Calculated properties

According to GW (G0W0@PBE), InF<sub>3</sub> (indium trifluoride) (Pm-3m) (-1% biaxial strain in the (110) plane) has a computed smallest direct gap of 7.756 eV. Experimentally, unstrained InF3 (R-3c) has a band gap of 8.2 eV.
At the PBE0@PBE level, Zn<sub>2</sub>SSe (R3m) (+2.4% uniaxial strain along [0001], other dimensions held) shows a computed smallest direct gap of 3.130 eV.
At the HSE06@PBE level, Zr<sub>2</sub>PbBaO<sub>6</sub> (Pmm2) (-1% uniaxial strain along [010]) (remark: doubtful: the k-points may have missed a band edge, or a crossing of bands) shows a computed smallest direct gap of 5.348 eV.
According to HSE06@PBE, orthorhombic silver aluminium oxide (+2.4% biaxial strain in the (010) plane) has a computed smallest direct gap of 2.491 eV.
According to DFT-PBE, AlBN<sub>2</sub> (P3m1) has a computed smallest direct gap of 5.025 eV.
According to DFT-HSE06, AlIn<sub>5</sub>N<sub>6</sub> (P-4m2) has a computed smallest direct gap of 0.981 eV.
At the r²SCAN+rVV10 level, Pb<sub>2</sub>SSe (R-3m) (on the lattice of Sn2SSe) shows a computed smallest direct gap of 0.248 eV. Experiment gives unstrained PbS0.5Se0.5 (alloy, Fm-3m) a band gap of 0.33 eV (300 K).
According to rev-vdW-DF2, Mg2CdSn5Se8 (Pm) (+0.8% biaxial strain in the (001) plane) has a computed smallest direct gap of 0.745 eV.
According to HSE06@PBE, Nb<sub>2</sub>LaCsO<sub>7</sub> (P4/mmm) (-1% uniaxial strain along [100]) has a computed smallest direct gap of 3.755 eV.
According to HSE06@PBE, Ga<sub>5</sub>AlAs<sub>6</sub> (P31m) has a computed smallest direct gap of 1.358 eV.
According to DFT-r2SCAN, a nanosheet of MoTe<sub>4</sub>Br has a computed smallest direct gap of 1.335 eV.
At the HSE06@PBE level, a nanosheet of GaN (gallium mononitride) shows a computed smallest direct gap of 3.841 eV.
According to DFT-HSE06, Cd<sub>2</sub>SSe (P3m1) (-1.5% biaxial strain in the (11-20) plane) has a computed smallest direct gap of 1.459 eV.
According to DFT-PBEsol, Zn<sub>6</sub>S<sub>2</sub>Se<sub>3</sub>Te (P3m1) (+1.5% shear strain between [0001] and [1-100]) has a computed smallest direct gap of 0.255 eV.
At the DFT-PBE level, SnGe<sub>3</sub>SSe<sub>3</sub> (R3m) shows a computed smallest direct gap of 0.412 eV.
According to PBEsol+D3, Na<sub>2</sub>SiO<sub>3</sub> (disodium metasilicate) (Cmc2<sub>1</sub>) has a computed smallest direct gap of 4.293 eV.
According to DFT-r2SCAN, ZrHfPb<sub>2</sub>O<sub>6</sub> (P4mm) (+1.6% biaxial strain in the (110) plane, other dimensions held) has a computed smallest direct gap of 2.848 eV.
At the DFT-PBE level, Sn<sub>3</sub>PO<sub>4</sub>F<sub>3</sub> (R3) (+0.8% uniaxial strain along [1-100]) shows a computed smallest direct gap of 3.987 eV. Measurements on unstrained Sn3PO4F3 (R3) find a band gap of 4.31 eV (powder, 295 K, diffuse reflectance).
According to HSE06@PBE, Si<sub>2</sub>GeO<sub>6</sub> (C2) (+2.25% biaxial strain in the (001) plane) has a computed smallest direct gap of 6.596 eV.
At the revPBE+D3(BJ) level, Si3N4 (Fd-3m) (on the lattice of Ge3N4) shows a computed smallest direct gap of 2.812 eV. When unstrained Si3N4 (γ, spinel, Fd-3m) is measured, the band gap is 5.05 eV (direct).
At the DFT-HSE06 level, scheelite yttrium orthoniobate shows a computed smallest direct gap of 5.638 eV. In experiments on YNbO4 (monoclinic fergusonite, C2/c), the band gap is 4.55 eV (powder, UV-vis diffuse reflectance).
According to DFT-PBEsol, ferroelectric orthorhombic zirconium(IV) oxide (+2% biaxial strain in the (001) plane) has a computed smallest direct gap of 4.003 eV. In experiments on unstrained ZrO2 (monoclinic, P21/c), the smallest direct gap is 5.3 eV (electron energy loss spectroscopy).
According to DFT-PBEsol, Al<sub>2</sub>In<sub>2</sub>ScYN<sub>6</sub> (P3m1) (+0.5% uniaxial strain along [0001]) has a computed smallest direct gap of 1.836 eV.
At the GW (G0W0@PBEsol) level, ScBN2 (P3m1) shows a computed smallest direct gap of 3.658 eV.